Calculated properties

ordered Mg0.25Cd0.75S0.5Se0.5 (space group Fmm2) by hybrid DFT (HSE06) => calculated E_gap 2.23 eV
Pt6MnMg5 (space group Immm) by r2SCAN+rVV10 (remark: not the ground state) => calculated E_gap 0.00 eV
MgHfNbAg (space group P4mm) by hybrid DFT (HSE06) => calculated E_gap 0.00 eV
Al2Cu3Ta (space group P63/mmc) by HSE12+SOC => calculated E_gap 0.00 eV
lithium selenide (Li2Se) (space group Pn-3m) by hybrid DFT (HSE06) => calculated E_gap 3.50 eV
Tl2TeO2F4 (space group I4/m) by DD-r2SCANH => calculated E_gap 5.63 eV
Sn2TiO6 (space group P-31m), 67% unlike-species pairs, P-31m ordering by hybrid DFT (HSE06) => calculated E_gap 3.93 eV
sodium antimony disulfide (NaSbS2) (space group C2/m), biaxially strained by +1.5% in the (001) plane by DFT (PBEsol) => calculated E_gap 0.19 eV; vs experiment: unstrained NaSbS2 (monoclinic, C2/c): band gap = 1.73 eV (powder, 300 K, UV-Vis diffuse reflectance)
WCo2Zn (space group P4/mmm), -1.6% biaxial strain in the (001) plane by DFT (LDA) => calculated E_gap 0.00 eV
anti-NiAs-type niobium nitride by BLYP => calculated E_gap 0.00 eV; vs experiment: NbN (phase not stated): band gap = 0 eV (a metal, no gap)
ordered Mg0.5Hg0.5GeP2 (space group I-4), uniaxially strained by +1.2% along [001] by PBEsol+D3 => calculated E_gap 1.14 eV
Cs2RuCl5Br (space group I4mm), +1.5% uniaxial strain along [100] by DFT (r2SCAN) => calculated E_gap 0.00 eV
Ni2NpSi2 (space group I4/mmm) by HISS => calculated E_gap 0.00 eV
GaCdAgTe3 (space group P1), 71% unlike-species pairs, Cm ordering by DFT (r2SCAN) => calculated E_gap 0.26 eV
ordered Ga0.75Al0.25P0.25As0.75 (space group P3m1) by GW (G₀W₀@PBEsol) => calculated E_gap 1.61 eV
ZnSe (space group Fm-3m) by r2SCAN-L => calculated E_gap 0.00 eV; vs experiment: ZnSe (zincblende, F-43m): band gap = 2.82 eV (direct)
MoSnPtTe6 (space group P3m1) by rev-vdW-DF2 => calculated E_gap 0.00 eV
Ir7Cr (space group Fm-3m) by hybrid DFT (HSE06) => calculated E_gap 0.00 eV
RhFeTi4 (space group P4/mmm), uniaxially strained by -1% along [110] by DFT (PBEsol) => calculated E_gap 0.00 eV
Ge2MgSSe2 (space group P-3m1) by DFT (r2SCAN) => calculated E_gap 0.69 eV
V2Ti2O7 (space group C2/m) by hybrid DFT (HSE06) => calculated E_gap 2.67 eV
rock-salt scandium phosphide by GAM => calculated E_gap 0.00 eV; vs experiment: band gap = 1.1 eV
mercuric fluoride (HgF2) (space group Pnma) by GW (G₀W₀@HSE06) => calculated E_gap 3.37 eV
stannite Cu2ZnSiTe4 (space group I-42m) by evGW0@r2SCAN => calculated E_gap 0.87 eV; vs experiment: band gap = 1.47 eV (stannite, 300 K, direct)
Bi3SbV4O16 (space group P2), biaxially strained by -1.6% in the (100) plane by DFT (PBEsol) => calculated E_gap 1.85 eV
Au2RbAs (space group Cmcm) by PBEsol+D3(BJ) => calculated E_gap 0.80 eV
ordered Hf0.5Ti0.5O2 (space group P212121) by HSEsol => calculated E_gap 4.23 eV; vs experiment: Hf0.5Ti0.5O2 (orthorhombic, Pbcn): optical gap = 3.42 eV (film, annealed, indirect allowed transition, XPS Hf:Ti 0.38:0.62, optical absorption)
Al5Cu6Nb (space group Cmmm) by hybrid DFT (HSE06) => calculated E_gap 0.00 eV
BNH5I (space group Cmc21) by r2SCAN+D3(BJ) => calculated E_gap 4.73 eV
Sn2Pb2MgTe5 (space group R3m) by hybrid DFT (HSE06) => calculated E_gap 0.57 eV
delafossite ScCuO2 (space group R-3m), +3% biaxial strain in the (0001) plane by AM05 => calculated E_gap 2.33 eV; vs experiment: unstrained ScCuO2 (3-layer polytype, R-3m): optical gap = 3.88 eV (powder, UV-vis absorption spectra)
Hf3Sn (space group Pm-3m) by MVS => calculated E_gap 0.00 eV